First-principles data

Formula & Symmetry & Case & lab value & Functional & Remark & Result \\
\hline
TeSe & F-43m & - & - & GGA-PBEsol & - & mean atomic volume 36.2 Å³ per atom \\
Be$_{3}$Zn$_{3}$Se$_{4}$Te$_{2}$ & P3m1 & - & - & PET-OMAD-S (machine-learned potential) & without LO-TO splitting & highest-frequency Γ mode without LO–TO splitting 519 cm⁻¹ \\
Zn$_{2}$OS & Pmmn & - & - & mTASK & - & harmonic average of the effective mass of holes over crystal directions 0.594 m_e \\
La$_{3}$TiAl$_{2}$O$_{9}$ & P$\bar{3}$m1 & pressure: 3 GPa & - & GGA-PBEsol & - & electronic density of states near the Fermi level (within about 0.4 eV) 0.332 states/eV per atom; spin polarisation near the Fermi level 43.80 %; maximum local spin moment 0.504 μ_B \\
SiS$_{2}$ & Pa$\bar{3}$ & - & SiS2 (Ibam): formation enthalpy = -250.6 kJ/mol (298 K) & DFT-LDA & - & heat of formation -0.41 eV atom⁻¹ \\
SrMgF$_{4}$ & I4$_{1}$/a & - & - & SevenNet-l3i5 (machine-learned potential) & - & bulk elastic modulus 59 GPa \\
CsPuCO$_{5}$ & P6$_{3}$/mmc & - & - & MACE-MPA-0 (machine-learned potential) & - & bulk elastic modulus 33 GPa \\
In$_{5}$SiS$_{4}$ & I4/m & - & - & HISS & doubtful: this method may have relaxed the cell to another structure than the given one & electronic density of states near the Fermi level (within about 0.2 eV) 0.155 states/eV per atom \\
Ta2MoGe2Si4 & C222 & - & - & PET-OMat-S (machine-learned potential) & - & mean atomic volume 14.9 Å³ per atom \\
Sr$_{2}$CuNiO$_{3}$Se & P4/nmm & - & - & r²SCAN+rVV10 & - & magnetic moment per atom 0.15 μB/atom \\
SrCuSn$_{2}$Ge & I4mm & - & - & GGA-PBEsol & - & electronic density of states near the Fermi level (within about 0.2 eV) 0.263 states/eV per atom; isotropic shear modulus μ (Hill approximation) 23.61 GPa; E$_{Hill}$ 62.85 GPa; C$_{11}$ 79.84 GPa; C$_{12}$ 58.36 GPa; C$_{13}$ 45.98 GPa \\
AgGaSe$_{2}$ & Ibam & - & AgGaSe2 (I-42d): band gap = 1.81 eV (298 K, direct) & r²SCAN+D4 & - & computed band-gap energy 1.48 eV \\
AuBiO2 & P63/mmc & - & - & GGA-PBEsol & - & heat of formation -0.73 eV atom⁻¹ \\
Pt2ZnGe2 & P-3m1 & at 8 GPa & - & HSEsol & - & C$_{33}$ 336.9 GPa; C$_{44}$ 48.81 GPa; ν$_{H}$ 0.400; longitudinal wave velocity of the polycrystalline aggregate 4.428 km s⁻¹; S-wave velocity of the polycrystalline material 1.809 km s⁻¹; θ$_{D}$^el 244.0 K \\
FeCo$_{2}$Sn & P4/mmm & - & FeCo2Sn (Fm-3m): saturation moment per atom = 1.295 μB (film, 5 K, magnetometry) & DFT-LDA & - & magnetic moment per atom 1.26 μB/atom \\
YRuPO & P4/nmm & -0.5% biaxial strain in the (001) plane & - & r2SCAN meta-GGA & - & cell parameter a 3.945 Å; c-axis length 7.978 Å; density 6.338 g/cm3; mean distance to the closest neighbouring atom 2.275 Å; shortest bond length from Ru to its first coordination sphere 2.306 Å; longest center-to-vertex distance in the Ru coordination polyhedron 2.306 Å \\
Cr$_{7}$Ge & Pm$\bar{3}$ & - & - & GGA-PBEsol & doubtful: two programs disagree under PBEsol & extinction coefficient k at 589 nm 4.859 \\
KTlCl$_{4}$ & I4$_{1}$/a & ε$_{biax}$ = +4.5% in the (100) plane & - & r2SCAN meta-GGA & - & E(ε) − E(0) 6.005 meV atom⁻¹; mean biaxial stress (tension positive) 0.732 GPa \\
GaAl4N5 & I4/m & -3% uniaxial strain along [100] & - & mBJ & - & harmonic average of the effective mass of holes over crystal directions 0.660 m_e \\
TiSeSN$_{3}$Cl$_{2}$ & P$\bar{1}$ & - & - & r²SCANh & doubtful & computed band-gap energy 0.19 eV \\
SnO & Pca2$_{1}$ & - & SnO (P4/nmm): volume = 17.46 Å³/atom (diffraction) & r²SCAN+rVV10 & - & mean atomic volume 19.0 Å³ per atom \\
RhCu$_{2}$ & Cmcm & in the NiCu$_{2}$ lattice & - & MACE-MPA-0 (machine-learned potential) & - & isotropic shear modulus μ (Hill approximation) 76.06 GPa; E$_{Hill}$ 210.9 GPa; ν$_{H}$ 0.387; longitudinal wave velocity of the polycrystalline aggregate 6.114 km s⁻¹; S-wave velocity of the polycrystalline material 2.630 km s⁻¹; θ$_{D}$^el 391.1 K \\
Sn$_{2}$InTe$_{4}$ & P2/m & - & - & HSE06 hybrid DFT & - & heat of formation -0.22 eV atom⁻¹ \\
ZrNi$_{2}$Si$_{2}$ & I4/mmm & ε$_{biax}$ = -1% in the (001) plane & - & TM & - & computed band-gap energy 0.00 eV \\
CrCo3Sb4 & P-3m1 & spins 120° spiral & - & GGA-PBEsol & - & mean distance to the closest neighbouring atom 2.557 Å \\
Ba$_{2}$TiSnO$_{6}$ & Fm$\bar{3}$m & ε$_{biax}$ = -0.75% in the (001) plane & - & GGA-PBEsol & - & lowest optical phonon frequency at Γ (imaginary shown as negative) 112.3 cm⁻¹; mean electronic dielectric constant ε$_{∞}$ 5.292; mean long-wavelength refractive index 2.300; linear birefringence (e-ray index minus o-ray index) -0.002 \\
Y$_{4}$Ir$_{3}$Au & P4/mmm & uniaxial strain ε = +1% along [100] & - & GGA-PBEsol & doubtful & electronic density of states near the Fermi level (within about 0.2 eV) 0.460 states/eV per atom \\
BaY$_{2}$S$_{2}$ & I4/mmm & - & - & SCAN & doubtful: it includes the strain energy of another functional's geometry & heat of formation -1.54 eV atom⁻¹ \\
HfZrS$_{2}$Se$_{2}$ & P1 & - & - & r²SCAN+rVV10 & - & density 5.669 g/cm3; mean distance to the closest neighbouring atom 2.589 Å; cell parameter a 7.423 Å; unit cell dimension b 7.423 Å; c-axis length 12.63 Å \\
TiVMo$_{2}$O$_{6}$ & R3 & under uniaxial strain of +2% in the [0001] direction, other dimensions fixed & - & r2SCAN meta-GGA & doubtful & mean distance to the closest neighbouring atom 2.030 Å; shortest bond length from Ti to its first coordination sphere 1.989 Å; longest center-to-vertex distance in the Ti coordination polyhedron 2.108 Å \\
RbNbO$_{3}$ & P4mm & - & - & HSE06 hybrid DFT & - & computed smallest valence-to-conduction band gap at the same k-point 4.149 eV \\
Na$_{2}$CuPS$_{4}$ & I$\bar{4}$2m & - & - & DSH & - & computed smallest valence-to-conduction band gap at the same k-point 3.091 eV; median energy of optical excitations 7.596 eV \\